TaAsCl, sheet, +0.8% uniaxial strain along a shortest lattice vector
functional: DFT (PBE)
remark: doubtful: the cells may differ in a second way, such as a distortion that only some of them made, so their differences needn't come from the stated change
density of states within about 0.2 eV of the Fermi level: 0.472 states/eV per atom
energy relative to the unstrained cell: -2.438 meV/atom
uniaxial stress, positive in tension: -1.726 N/m

LiSiNO (Pca21)
functional: MACE-MPA-0 (machine-learned potential)
volume: 10 Å³/atom

CuGe2SnO5 (P3m1), -0.75% uniaxial strain along [1-100]
functional: rev-vdW-DF2
density of states within about 0.2 eV of the Fermi level: 0.256 states/eV per atom
energy relative to the unstrained cell: 0.325 meV/atom
uniaxial stress, positive in tension: -0.871 GPa

Ta2NbCN2 (Pm), +2.25% uniaxial strain along [010]
functional: DFT (r2SCAN)
longest distance from N to its first shell of neighbours: 2.217 Å
mean transverse strain: -0.401 %

trigonal Al₃Cu₂ (P3̄m1, #164)
functional: WC
density of states within about 0.2 eV of the Fermi level: 0.281 states/eV per atom

anatase TiO₂ (I4₁/amd, #141), (001) in-plane biaxial strain of +1%
functional: hybrid DFT (HSE06)
theoretical smallest direct gap: 3.945 eV
experiment: unstrained TiO2 (anatase, I41/amd): smallest direct gap = 3.5 eV

hexagonal FeRbCl₃ (P6₃/mmc, #194), (0001) in-plane biaxial strain of -2%
functional: DFT (r2SCAN)
largest spin moment on one atom: 3.538 μB
energy relative to the unstrained cell: 2.977 meV/atom
mean in-plane stress, positive in tension: -1.012 GPa
experiment: unstrained FeRbCl3 (P63/mmc): ordered moment = 2 μB (for Fe, 1.6 K, neutron powder diffraction)

monoclinic Al₂Ga₂InYSb₆ (Cm, #8)
functional: HSE06@PBE
theoretical band gap: 0.9 eV

Ta5VN6 (P-62m)
functional: DFT (r2SCAN)
density: 12.92 g/cm³
mean distance to the nearest neighbour: 2.046 Å
lattice constant a: 5.164 Å
lattice constant c: 5.787 Å
mean distance from the V site to its 3 nearest neighbours: 1.957 Å

monoclinic ordered W₀.₅Mo₀.₅Se₁.₇₅Te₀.₂₅ (Cm, #8), (100) in-plane biaxial strain of +1.5%
functional: r2SCAN+rVV10
longest distance from Se to its first shell of neighbours: 2.554 Å
strain normal to the (100) plane: -0.714 %

monoclinic ordered AlP₀.₂₅As₀.₂₅Sb₀.₅ (Cm, #8), +2% biaxial strain parallel to (100), zero out-of-plane strain
functional: MACE-MPA-0+D3(BJ) (machine-learned potential)
energy relative to the unstrained cell: 9.737 meV/atom
mean in-plane stress, positive in tension: 3.001 GPa

AuIn (P4/mmm), +3% uniaxial strain along [001]
functional: revPBE+D3(BJ)
volume: 20 Å³/atom

InAlGa2O6 (R3)
functional: PET-MAD-S 1.6+D3(BJ) (machine-learned potential)
volume: 10 Å³/atom

hexagonal CdO (P6₃/mmc, #194)
functional: DFT (PBEsol)
elastic constant C44: 12.29 GPa

orthorhombic GeSi₅ (Imm2, #44), +3.6% shear deformation between [100] and [001]
functional: DFT (PBE)
hole mass (harmonic mean over directions): 0.210 m_e
energy relative to the unstrained cell: 6.307 meV/atom
shear stress: 2.681 GPa

monoclinic ordered Ta₀.₅Nb₀.₅C (C2/m, #12), [001] axis strained uniaxially by -1.6%
functional: PET-OMat-S (machine-learned potential)
energy relative to the unstrained cell: 3.417 meV/atom
uniaxial stress, positive in tension: -6.079 GPa